DFT results

Calculations on BiPtTiO₆ (P2₁/c, No. 14) with r2SCAN+rVV10 yield a volume per atom of 11.8 Å³/atom.
With r2SCAN, we obtain for Sc2MoFe3 (P63/mmc) a volume per atom of 15.4 Å³/atom.
Calculations on Ni2Fe2O3(SeO3)2 (P321) with r2SCAN+U+rVV10 yield a volume per atom of 11.9 Å³/atom.
With r2SCAN+U, we obtain for PtTiF₄ (P2₁/m, No. 11) a volume per atom of 15.4 Å³/atom.
Experimentally, LaCoO3 (Pm-3m) has a volume of 11.15 Å³/atom (diffraction). With r2SCAN+U, we obtain for rhombohedral perovskite LaCoO₃ a volume per atom of 11.2 Å³/atom.
Calculations on CsSrI₃ (Cmcm, No. 63) with SCAN yield a volume per atom of 47.6 Å³/atom.
Calculations on CdZnTe₂ (I-42d, No. 122) with r2SCAN+rVV10 yield a volume per atom of 31.2 Å³/atom.
Calculations on LaCrNbO7 (P21/c) (no spin) with r2SCAN+rVV10 yield a volume per atom of 15.2 Å³/atom.
With r2SCAN, we obtain for MoMnFe (P4₁22, No. 91) a volume per atom of 13.2 Å³/atom.
Calculations on V₃SiO₆ (I4₁/amd, No. 141) with r2SCAN+U yield a volume per atom of 10.5 Å³/atom.
With r2SCAN+rVV10, we obtain for LiHg6Os7O24 (P-1) a volume per atom of 11.9 Å³/atom.
With r2SCAN, we obtain for LuMnAl₂ (Cmcm, No. 63) a volume per atom of 18.3 Å³/atom.